CsBaSb [P63/mmc]
functional: HSEsol
elastic constant C33: 40.25 GPa
elastic constant C44: 19.52 GPa
highest zone-centre vibration of the computed cell: 98.99 cm⁻¹
Poisson's ratio (Hill average): 0.215
longitudinal speed of sound in a polycrystal: 2.962 km/s
transverse speed of sound in a polycrystal: 1.785 km/s

Ga1 Ge2 Y1 [P4/mmm, #123]
functional: DFT-PBEsol
elastic constant C33: 110.2 GPa
elastic constant C44: 45.11 GPa
Poisson's ratio (Hill average): 0.300
longitudinal speed of sound in a polycrystal: 4.438 km/s
transverse speed of sound in a polycrystal: 2.371 km/s
elastic Debye temperature: 295.3 K

AlB2-type YB2 [P6/mmm]
functional: HSE12s
elastic constant C33: 376.9 GPa
elastic constant C44: 177.1 GPa
Poisson's ratio (Hill average): 0.131
longitudinal speed of sound in a polycrystal: 8.856 km/s
transverse speed of sound in a polycrystal: 5.771 km/s
elastic Debye temperature: 822.6 K

Al1 Bi1 Cs1 H1 [P3m1, #156]
functional: DFT (LDA)
elastic constant C33: 35.90 GPa
elastic constant C44: 18.87 GPa
Poisson's ratio (Hill average): 0.246
longitudinal speed of sound in a polycrystal: 3.088 km/s
transverse speed of sound in a polycrystal: 1.791 km/s
elastic Debye temperature: 194.8 K

CdI2-type PdTe2
functional: rVV10
elastic constant C33: 65.25 GPa
elastic constant C44: 17.78 GPa
Poisson's ratio (Hill average): 0.327
longitudinal speed of sound in a polycrystal: 3.329 km/s
transverse speed of sound in a polycrystal: 1.688 km/s
elastic Debye temperature: 189.7 K
measured: Debye temperature = 202 K (trigonal CdI2 type, single crystal, calorimetric, thermal relaxation calorimetry)

Hf2 In1 Sc4 Tl1 [P4/mmm, #123], 1 + 1 superlattice
functional: DFT-PBEsol
elastic constant C33: 98.70 GPa
elastic constant C44: 77.32 GPa
Poisson's ratio (Hill average): 0.261
longitudinal speed of sound in a polycrystal: 4.185 km/s
transverse speed of sound in a polycrystal: 2.380 km/s
elastic Debye temperature: 280.6 K

Ge1 La1 Ru1 [P4/nmm, #129]
functional: hybrid DFT (HSE06)
elastic constant C33: 75.95 GPa
elastic constant C44: 22.98 GPa
Poisson's ratio (Hill average): 0.259
longitudinal speed of sound in a polycrystal: 4.023 km/s
transverse speed of sound in a polycrystal: 2.294 km/s
elastic Debye temperature: 270.3 K

La1 N2 V1 [P4/mmm, #123]
functional: DFT-PBEsol
elastic constant C33: 242.0 GPa
elastic constant C44: 114.3 GPa
highest zone-centre vibration of the computed cell: 531.7 cm⁻¹
Poisson's ratio (Hill average): 0.220
longitudinal speed of sound in a polycrystal: 7.292 km/s
transverse speed of sound in a polycrystal: 4.370 km/s